Simulation summary

## Ca2ZrTiO6 (space group I4/m, tetragonal)
BLYP results
remark: without LO-TO splitting
highest Γ-point phonon frequency: 782 cm-1

## CaCdGeP2 (space group P63mc, hexagonal)
DFT-PBE results
remark: without LO-TO splitting
highest Γ-point phonon frequency: 293 cm-1

## NbMo (space group Cmmm), -1% biaxial strain in the (001) plane
MACE-MPA-0 (machine-learned potential) results
remark: without LO-TO splitting
highest Γ-point phonon frequency: 227 cm-1

## B2AsSb (space group P3m1)
SevenNet-0 (machine-learned potential) results
remark: without LO-TO splitting
highest Γ-point phonon frequency: 637 cm-1

## L10 MgIn, +2% biaxial strain in the (110) plane
AM05 results
remark: without LO-TO splitting
highest Γ-point phonon frequency: 204 cm-1

## cubic AlAs
DFT-PBE results
remark: without LO-TO splitting
highest Γ-point phonon frequency: 346 cm-1
observed: highest zone-centre phonon = 363 cm⁻¹ (zinc blende, Raman)

## Na2CuCl3 (space group P-3m1)
PET-OMAD-S (machine-learned potential) results
remark: without LO-TO splitting
highest Γ-point phonon frequency: 255 cm-1

## Cs2SnBr6 (space group Fm-3m)
rVV10 results
remark: without LO-TO splitting
highest Γ-point phonon frequency: 192 cm-1
observed: highest zone-centre phonon = 222 cm⁻¹ (298 K, nu3 (t1u) mode)